Calculated properties

Q: What does r²SCAN give for Rb₂MgZn₂Sn₂S₈ in C2?
A: The formation energy is -0.98 eV/atom.

Task: estimate the r2SCAN+U result for MgFe₅V₆O₂₄ in P1.
Answer: formation energy -2.11 eV/atom

Task: estimate the r²SCAN result for orthorhombic samarium trifluoride.
Answer: formation energy -4.49 eV/atom
Measurements on it find a formation enthalpy of -1669 kJ/mol (298.15 K, calorimetry).

Q: What does r2SCAN0 give for Ba₂₆YO₂₆N in I4mm?
A: The formation energy is -2.70 eV/atom.

Q: What does HSE06 give for ScInSiO₅ in Pnma?
A: The formation energy is -2.68 eV/atom.

Task: estimate the r²SCAN result for CaY₇Si₃O₁₆(AsO₄) in P1.
Answer: formation energy -3.43 eV/atom

Task: estimate the r²SCAN result for calciotantite (CaTa₄O₁₁).
Answer: formation energy -3.22 eV/atom

Task: estimate the r²SCAN result for Zr₂CuZn₂Al in C2/m.
Answer: formation energy -0.41 eV/atom

Q: What does r²SCAN give for AlRhO3 in P63/mmc?
A: The formation energy is -2.12 eV/atom.

Q: What does r²SCAN give for NbMoNi3Si in R3m?
A: The formation energy is -0.43 eV/atom.

Task: estimate the r2SCAN+rVV10 result for ordered Mg₀.₇₅Zn₀.₂₅O in R3̄m.
Answer: formation energy -2.67 eV/atom

Task: estimate the r²SCAN result for ordered CsPt₂Ge₁.₅Si₀.₅ in P4̄m2.
Answer: formation energy -0.43 eV/atom